First-principles data

At the revM06 level, ordered Sn0.5Ge0.5S in Pmc21, No. 26 (1/1 superlattice) shows a calculated band gap of 2.62 eV.
According to r2SCAN meta-GGA, Y2CrFeIn in Pmmm, No. 47 (1/1 superlattice) has a calculated band gap of 0.00 eV.
According to DFT-LDA, PbS2 in Pnnm has a calculated band gap of 0.42 eV.
At the r2SCAN meta-GGA level, Ca2Rh2SiGeN2 in P21/m (2 + 2 superlattice) shows a calculated band gap of 0.00 eV.
According to DFT-LDA, a two-dimensional crystal of Mg2Ga2S5 (2L, parallel orientation, S eclipsing S) has a calculated band gap of 1.22 eV.
At the HSE06 hybrid DFT level, Sc2CuAl3 in P3m1, No. 156 shows a calculated band gap of 0.00 eV.
According to HSE06 hybrid DFT, NbMoNi6 in P-6m2, No. 187 (1/1 superlattice) has a calculated band gap of 0.00 eV.
According to r2SCAN+D4, In2AlPBi2 in I-4m2, No. 119 has a calculated band gap of 0.00 eV.
At the DFT (PBEsol) level, ZrMnCoPb in F-43m, No. 216 (remark: not the ground state; doubtful: the cells may be in different spin or electronic states, so their differences needn't come from the stated change) shows a calculated band gap of 0.00 eV.
At the HSEsol level, a two-dimensional crystal of ordered GaTe0.5Se0.5 (two monolayers stacked with a 180° twist, selenium above gallium) shows a calculated band gap of 1.69 eV.
At the rev-vdW-DF2 level, a two-dimensional crystal of NbSeTe (two monolayers stacked with a 180° twist, selenium over hollow sites) shows a calculated band gap of 0.00 eV.
At the B1WC level, YAgTe2 in P-3m1, No. 164 shows a calculated band gap of 1.31 eV.
According to PBEsol+DMFT, CaCoAuGe2 in I-4m2, No. 119 has a calculated band gap of 0.00 eV.
According to HSE06@PBE, CaBrCl in P-421m (2 + 2 superlattice) has a calculated band gap of 6.28 eV.
At the HSE06 hybrid DFT level, ordered Sr0.5Ca0.5TiO3 in P4/mmm, No. 123 (1/1 superlattice) shows a calculated band gap of 3.36 eV.
At the rSCAN level, AgCO3 in R-3c, No. 167 shows a calculated band gap of 0.00 eV.
According to HSE06 hybrid DFT, ordered ScHf2As0.5P0.5 in C2/m, No. 12 (2/2 superlattice) has a calculated band gap of 0.00 eV.
At the HSE12s level, hexagonal yttrium disilicide shows a calculated band gap of 0.00 eV. Experiment gives YSi2 (phase not stated) a band gap of 0 eV (metallic, no gap).
According to revM11, post-perovskite magnesium metagermanate in Cmcm, No. 63 has a calculated band gap of 10.71 eV. Experiment gives MgGeO3 (Pbca) an optical gap of 5.68 eV (polycrystal, 295 K, diffuse reflectance).
At the r2SCAN meta-GGA level, KYbSe2 (potassium ytterbium diselenide) in P63/mmc, No. 194 (remark: 4f levels left out) shows a calculated band gap of 2.44 eV.
At the PBEsol+D3 level, antiperovskite Sr3SnO shows a calculated band gap of 0.00 eV.
According to HSE12s, TiS (titanium monosulfide) in P-6m2, No. 187 has a calculated band gap of 0.00 eV.
According to HSE06 hybrid DFT, LaIrPdSb2 in P4/nmm has a calculated band gap of 0.00 eV.
According to r2SCAN meta-GGA, FeCoRuGe in F-43m, No. 216 (1/1 superlattice) has a calculated band gap of 0.00 eV.
At the HSE06 hybrid DFT level, Ca2La2Zn2Al in R3m, No. 160 (4/4 superlattice) shows a calculated band gap of 0.00 eV.
According to DFT-LDA, WHfS4 in Cmm2, No. 35 has a calculated band gap of 0.00 eV.
At the r2SCAN+rVV10 level, TaNbCo in P4/nbm, No. 125 (2/2 superlattice) shows a calculated band gap of 0.00 eV.
At the r2SCAN meta-GGA level, FePd2Cu in P4/mmm, No. 123 shows a calculated band gap of 0.00 eV.
At the r2SCAN+D3(BJ) level, a sheet of SrH2S2 (two layers, turned 180°, H over H) shows a calculated band gap of 4.26 eV.
According to revTPSS, OsAl2 in Pnma, No. 62 has a calculated band gap of 0.00 eV.
According to HSE06 hybrid DFT, ordered Sn0.125Ge0.125Si0.75 in P2221, No. 17 (2/2 superlattice) has a calculated band gap of 0.99 eV.
According to HSE06 hybrid DFT, ordered InBr0.5Cl0.5 in P4/mmm, No. 123 (1/1 superlattice) has a calculated band gap of 1.93 eV.